Formula & Space group & Case & observed & Method & Remark & Calculated optical band gap [eV] \\
\hline
HgBaSe2 & No. 26 & on the r2SCAN+rVV10 structure & band gap = 1.56 eV (optical diffuse reflectance spectroscopy) & G0W0 and the Wannier-Mott model, for the lowest exciton, which may be dark or indirect & with the binding by the Wannier–Mott model & 1.79 \\
pyrochlore Ta2Sn2O7 & - & on the r2SCAN structure & - & r²SCAN with independent particles and HSE06's gap, where absorption reaches 1 per μm & by direct transitions alone, 0.15 eV above the indirect gap & 2.46 \\
AgNbO3 & Pbcm & on the r2SCAN structure & band gap = 2.8 eV (polycrystal, UV-vis absorption) & r²SCAN with independent particles and HSE06's gap, where absorption reaches 1 per μm & - & 3.25 \\
chalcopyrite manganese germanium diarsenide & - & on the r2SCAN structure & - & r²SCAN with independent particles and HSE06's gap, where absorption reaches 1 per μm & by direct transitions alone, 0.28 eV above the indirect gap & 1.93 \\
InI & Cmcm & on the r2SCAN+rVV10 structure & - & r²SCAN with spin-orbit coupling, by independent particles and with the shift to HSE06's gap, where absorption reaches 1 per μm & by direct transitions alone, 0.22 eV above the indirect gap & 1.59 \\
xenotime yttrium(III) phosphate & - & on the r2SCAN structure & optical gap = 8.55 eV (powder, 7 K, exciton peak in VUV luminescence excitation spectrum) & r²SCAN with independent particles and HSE06's gap, where absorption reaches 1 per μm & by direct transitions alone, 0.21 eV above the indirect gap & 8.03 \\